Crystal  Space group  System  Method  Remark  Result  lab value
omega-Zr  P6/mmm  -  DFT (r2SCAN)  -  volume per atom 23.1 Å³/atom  Zr (Im-3m): volume 23.72 Å³/atom (diffraction)
orthorhombic Mg₂₆O₂₅  Pmmm  -  DFT (PBEsol)  -  mass per unit volume 3.01 g/cm^3; energy relative to competing phases 113 meV/atom; electronic DOS g(EF) 0.06 per eV per atom  -
tetragonal CaZnAsF  P4/nmm  -  DFT (r2SCAN)  -  mass per unit volume 4.79 g/cm^3; energy relative to competing phases 29 meV/atom; cohesive energy 3.88 eV atom⁻¹  -
monoclinic ordered HfGe₀.₁₂₅Si₀.₈₇₅  Pm  -  DFT (r2SCAN)  -  magnetic moment 0.00 μB/atom  -
Mn2Cr5SbO12  P-1  -  r2SCAN+U  -  mass per unit volume 5.41 g/cm^3; energy relative to competing phases 63 meV/atom  -
tetragonal CsCaSb  P4/nmm  -  hybrid DFT (HSE06)  -  calculated direct band gap 2.52 eV  -
Ca2PdAu  P4/mmm  -  DFT (r2SCAN)  -  E_f -0.75 eV atom⁻¹  -
tetragonal CsSi₂P₃(001) surface  P4̄m2  -  r2SCAN+rVV10  -  surface formation energy 0.19 J/m2  -
BaMgGeO4  P63  (0001) surface  DFT (r2SCAN)  may be polar  surface formation energy 1.08 J/m2  -
triclinic GdSnI₈O₂₃Cl  P1  -  r2SCAN+rVV10  -  E_f -0.72 eV atom⁻¹  -
triclinic (NH₄)₃LiSn₄F₁₂(021̄) surface  P1  -  DFT (r2SCAN)  -  surface formation energy 0.14 J/m2  -
LaO(O3)  Pcca  -  DFT (r2SCAN)  -  volume per atom 14.3 Å³/atom  -
Al2VS4  Pnma  -  hybrid DFT (HSE06)  -  calculated direct band gap 2.83 eV  -
monoclinic Li₄Ba₃Si₂N₆  C2/m  -  DD-r2SCANH with spin-orbit coupling  -  lowest direct band-to-band transition energy minus band gap in DD-r2SCANH 0.06 eV  -
monoclinic Ce₃BiGe₄O₁₆  C2  -  DFT (r2SCAN)  -  bulk modulus B0 166 GPa  -
AcNiC2  Pmc21  -  DFT (r2SCAN)  -  bulk modulus B0 127 GPa  -
Be2SiS2Cl4  Ibam  -  DFT (r2SCAN)  -  modulus of rigidity 5 GPa; Young's modulus of elasticity 14 GPa  -
Mo2P3  P-6m2  -  DFT (r2SCAN)  -  mass per unit volume 6.07 g/cm^3; energy relative to competing phases 10 meV/atom; cohesive energy 4.89 eV atom⁻¹; electronic DOS g(EF) 0.18 per eV per atom  -
Ti4Co7Ge  P-3m1  (10-11) surface  DFT (r2SCAN)  -  electron work function 3.74 eV  -
orthorhombic BeTiN₂  Pnma  V_N⁰, nitrogen chemical potential at its upper limit  DFT (r2SCAN)  -  ΔEf 3.33 eV  -
tetragonal Pt₂CoGa  I4/mmm  -  DFT (r2SCAN)  -  largest atomic magnetic moment 2.04 μB; μ0M 0.46 T; modulus of the electron spin polarization P(EF) 7 %; magnetic energy difference ΔE = E_other − EFM (lowest-energy other order) 94 meV per magnetic atom  -
LiCa2ICl3F  P-1  -  r2SCAN+rVV10  -  magnetic moment 0.00 μB/atom  -
hexagonal Li₂MnN  P6/mmm  -  DFT (r2SCAN)  -  volume per atom 11.2 Å³/atom  -
orthorhombic Cu₈SnS₆  Pmn2₁  -  DFT (r2SCAN)  -  magnetic moment 0.00 μB/atom  -